Simulation summary

r2SCAN run on Mg5Pd2Cu in Pbam, Ca substituting for Mg (13-fold site), 1 in 20 finished: cell parameter a = 5.675 Å, unit-cell edge length b = 10.94 Å, unit-cell parameter c = 4.473 Å, mean dopant-site bond length (CN = 13) = 3.068 Å, volumetric strain based on volume per atom = 2.788 %
r2SCAN+D3(BJ) run on triclinic ordered In0.625Ga0.375Te0.25Se0.75 in P1 finished: cell parameter a = 4.006 Å, unit-cell edge length b = 8.752 Å, unit-cell parameter c = 13.82 Å
r2SCAN run on stannite Cu2HgSiTe4 in I-42m, Sb substituting for Si, 1 in 5 finished: cell parameter a = 6.183 Å, unit-cell parameter c = 11.97 Å, mean dopant-site bond length (CN = 4) = 2.860 Å, volumetric strain based on volume per atom = 2.161 %
PBEsol run on cubic MoCr in Fd-3m finished: cell parameter a = 5.976 Å, calculated density = 9.209 g/cm^3, mean nearest-neighbour distance = 2.588 Å, closest atom–atom distance = 2.588 Å
r2SCAN+rVV10 run on monoclinic Tl4ZrS4 in C2/m, O substituting for S (2-fold site), substitution level 1/12 finished: cell parameter a = 14.02 Å, unit-cell edge length b = 3.780 Å, unit-cell parameter c = 10.49 Å, mean dopant-site bond length (CN = 2) = 2.021 Å, volumetric strain based on volume per atom = -1.324 %
r2SCAN run on tetragonal PtPd4Cu4 in I4/mmm finished: cell parameter a = 8.090 Å, unit-cell parameter c = 3.732 Å, calculated density = 11.90 g/cm^3, mean nearest-neighbour distance = 2.646 Å, closest atom–atom distance = 2.645 Å
r2SCAN+D3(BJ) run on mitrofanovite Pt3Te4 in R-3m, Pd substituting for Pt (next to 6 Te), 8.33% Pd substitution finished: cell parameter a = 3.993 Å, unit-cell parameter c = 35.79 Å, mean dopant-site bond length (CN = 6) = 2.694 Å, volumetric strain based on volume per atom = -0.047 %
PBEsol run on BaCu3O4 in Cmmm, Bi substituting for Cu (site 1 of 2), 16.7% Bi finished: cell parameter a = 5.646 Å, unit-cell edge length b = 11.06 Å, unit-cell parameter c = 3.938 Å, mean dopant-site bond length (CN = 4) = 2.219 Å, volumetric strain based on volume per atom = 4.528 %
r2SCAN run on monoclinic Mn2VPO7 in Cm, Fe substituting for Mn, substitution level 1/8 finished: cell parameter a = 6.430 Å, unit-cell edge length b = 8.573 Å, unit-cell parameter c = 4.795 Å, mean dopant-site bond length (CN = 6) = 2.123 Å, volumetric strain based on volume per atom = -0.409 %
PBEsol run on wolframite InNbO4 finished: cell parameter a = 4.842 Å, unit-cell edge length b = 5.785 Å, unit-cell parameter c = 5.131 Å, calculated density = 6.280 g/cm^3, mean nearest-neighbour distance = 1.947 Å, lattice parameter β (conventional cell) = 91.02 °; vs measured: a = 4.843, b = 5.771, c = 5.149 Å (powder X-ray diffraction at ambient conditions, on the paper's own axes)
r2SCAN run on hexagonal ScZn2 in P-62m, Ti substituting for Sc, substitution level 1/9 finished: cell parameter a = 7.031 Å, unit-cell parameter c = 3.515 Å, mean dopant-site bond length (CN = 11) = 2.834 Å, volumetric strain based on volume per atom = -1.554 %
r2SCAN run on tetragonal FeNi5 in P4/mmm finished: cell parameter a = 2.476 Å, unit-cell parameter c = 10.50 Å, calculated density = 9.010 g/cm^3, mean nearest-neighbour distance = 2.462 Å, closest atom–atom distance = 2.452 Å
HSE06 run on tetragonal Sr2H2BrI in P4mm, Te substituting for Br, substitution level 1/4 finished: cell parameter a = 4.273 Å, unit-cell parameter c = 8.295 Å, mean dopant-site bond length (CN = 8) = 3.314 Å, volumetric strain based on volume per atom = 2.295 %
r2SCAN run on L10 NiFe, Pb substituting for Fe, substitution level 1/16 finished: cell parameter a = 2.543 Å, unit-cell parameter c = 3.562 Å, mean dopant-site bond length (CN = 12) = 2.634 Å, volumetric strain based on volume per atom = 3.130 %
r2SCAN run on tetragonal Cs2AgAuCl2Br4 in I4/mmm, I substituting for Cl, substitution level 1/8 finished: cell parameter a = 7.686 Å, unit-cell parameter c = 11.42 Å, mean dopant–nearest-neighbour distance = 2.654 Å, volumetric strain based on volume per atom = 1.804 %
r2SCAN run on hexagonal Ti2InN in P6_3/mmc, Ga substituting for In, substitution level 1/8 finished: cell parameter a = 3.060 Å, unit-cell parameter c = 13.94 Å, mean dopant-site bond length (CN = 12) = 2.988 Å, volumetric strain based on volume per atom = -1.198 %
r2SCAN run on trigonal Zr5Si3 in P-31m finished: cell parameter a = 8.000 Å, unit-cell parameter c = 5.566 Å
HSE06 run on wurtzite MgTe finished: cell parameter a = 4.573 Å, unit-cell parameter c = 7.439 Å; vs measured: a = 4.529 Å (wurtzite)
r2SCAN run on D019 MoCo3 in P63/mmc, W substituting for Mo, 1 in 6 finished: cell parameter a = 5.048 Å, unit-cell parameter c = 4.113 Å, mean dopant-site bond length (CN = 12) = 2.532 Å, volumetric strain based on volume per atom = 0.036 %
r2SCAN run on tetragonal ScZr4In5 in P4/mmm finished: cell parameter a = 3.149 Å, unit-cell parameter c = 22.14 Å
PBEsol run on triclinic ordered AgTe0.5S0.5 in P1 finished: cell parameter a = 5.878 Å, unit-cell edge length b = 6.091 Å, unit-cell parameter c = 6.153 Å
PBEsol run on tetragonal PtPd6Ag in P4/mmm, Ni substituting for Pt, substitution level 1/4 finished: cell parameter a = 3.890 Å, unit-cell parameter c = 7.780 Å, mean dopant-site bond length (CN = 12) = 2.708 Å, volumetric strain based on volume per atom = -0.736 %
r2SCAN run on Ti4CuTe8 in F-43m finished: cell parameter a = 11.23 Å, calculated density = 5.986 g/cm^3, mean nearest-neighbour distance = 2.667 Å, mean separation ⟨d⟩ between titanium and its 6 closest neighbors = 2.791 Å
PBEsol run on rhombohedral GaBPAs in R3m, Zn substituting for Ga, -1.2% biaxial strain in the (0001) plane (indexed on the ordered cell), 1 in 7 finished: cell parameter a = 3.560 Å, unit-cell parameter c = 18.05 Å, mean dopant-site bond length (CN = 4) = 2.287 Å, volumetric strain based on volume per atom = 0.372 %